Simulation summary

Compound; Symmetry; Case; Method; Formation energy [eV per atom]; expt.
triclinic Mn3Si6O16; P1; -; r2SCAN+U+rVV10; -2.77; -
trigonal Ba5CAs2; P-3; -; r2SCAN; -0.83; -
trigonal SnNb2Se4; P-3m1; -; r2SCAN+rVV10; -0.82; -
monoclinic La2Ni2Te5; C2; -; r2SCAN+rVV10; -1.10; -
hexagonal Hf2P; P-62m; -; r2SCAN+rVV10; -1.03; -
monoclinic Sr3PtN2S2; Pm; -; r2SCAN; -1.47; -
C15 ScCo2; -; non-spin-polarized; r2SCAN; -0.13; ScCo2 (Fd-3m): formation enthalpy -97.49 kJ/mol (powder, direct synthesis calorimetry)
triclinic Au2WSiTe5; P-1; -; r2SCAN+rVV10; -0.02; -
trigonal NiTiF6; P-31m; -; r2SCAN+rVV10; -3.07; -
Lu2Fe4GeSiC2; Pmma; -; r2SCAN; -0.40; -
tetragonal NbMo2Mn2C; P4_12_12; -; r2SCAN; -0.10; -
trigonal Al2Mo4O9; P-3c1; -; r2SCAN+U; -2.38; -
Cu3NbO4; C2/c; -; r2SCAN; -1.51; -
cubic CsK2P; Fm-3m; -; LAK; -0.32; -
hexagonal EuNi3N3; P6/mmm; -; r2SCAN; 0.20; -
Ag2Zn3SiAs4; Pmma; -; r2SCAN; -0.15; -